Calculated properties

optB86b-vdW run on Ba8CuZnGa2N8 (Pmmm) finished: formation enthalpy = -0.6 eV/atom
DFT-HSE06 run on CaTiO3 (R-3), temperature: 300 finished: highest principal lattice thermal conductivity at room temperature from the Peierls–Boltzmann equation with the HSE06 hybrid functional = 7.80 W m-1 K-1, average lattice thermal conductivity without isotope scattering at room temperature from the Boltzmann transport equation using HSE06 = 7.57 W m-1 K-1, fraction of the scattering of heat-carrying phonons arising from four-phonon (4ph) processes in an HSE06 Boltzmann transport calculation at room temperature = 4.5 %, phonon MFP at 50% of cumulative κL at room temperature from the HSE06 Boltzmann transport equation = 34.8 nm, lattice thermal conductivity along the a axis at room temperature from the Boltzmann transport equation with HSE06 = 7.80 W m-1 K-1, bb component of the lattice thermal conductivity tensor at room temperature (BTE with HSE06 force constants) = 7.80 W m-1 K-1 [lab value: CaTiO3 (Pnma): thermal conductivity = 0.0439 W/(cm K) (335.2 K)]
AMSET without the carriers' screening of phonons (r²SCAN's bands fitted to HSE06's, with spin-orbit coupling) run on TlInSe2 (I4/mcm) finished: POP share of the total electron scattering rate at room temperature (pure crystal) = 99 %, ratio of the maximum n-type power factor along the best axis to the worst-axis power factor at the same carrier concentration (AMSET, 300 K) = 2.6, (S²σ)_max along the best-performing axis (n-type, T = 300 K, AMSET) = 3.7 μW/(cm K²), electrical conductivity at an electron concentration of 10¹⁹ cm⁻³ and 300 K (AMSET) = 38 S/cm, electron mobility at n = 10¹⁹ cm⁻³ and 300 K (AMSET) = 23 cm2/V·s
DFT-r2SCAN run on RbAuO2 (Pmmm) finished: net magnetization = 0.0 μ_B/atom
r²SCAN+U run on MgFeP2O7 (P-1) finished: net magnetization = 0.0 μ_B/atom
DFT-r2SCAN run on Bi2TeSe2 (R3m) finished: volume per atom = 32 Å3/atom [lab value: Bi2TeSe2 (R-3m): volume = 29.43 Å³/atom (diffraction)]
revTPSS run on Ca5YPbCBiO (Pmmm) finished: formation enthalpy = -1.1 eV/atom
r²SCAN+U run on GaCr(BO3)2 (R-3) finished: net magnetization = 0.3 μ_B/atom
DFT-r2SCAN run on AlGeO3 (P-31m) finished: volume per atom = 12 Å3/atom
DFT-r2SCAN run on MnCo3 (P4/mmm) finished: formation enthalpy = -0.1 eV/atom
DFT-r2SCAN run on (103) Hg2Ga4GeSiP8 surface (P-42m) finished: surface energy = 0.8 J/m2
DFT-HSE06 run on Be2PdS3 (P-4m2) finished: calculated band-gap energy = 2.3 eV
DFT-HSE06 run on InAl3O6 (Pna21) finished: calculated smallest direct band-gap energy Eg,dir = 5.18 eV
a thermal average over PBEsol's bands (fitted to HSE06's) run on TlHoSe2 (R-3m) finished: electron conductivity mass m*c from the HSE06 band structure = 0.846 mₑ
HSE06 with spin-orbit coupling where it matters, over all directions run on ZnGa4ON4 (P6_3mc) finished: me* = 0.22 mₑ
r²SCAN+rVV10 run on CuGaGe2P4 (I-4) finished: K0 = 94 GPa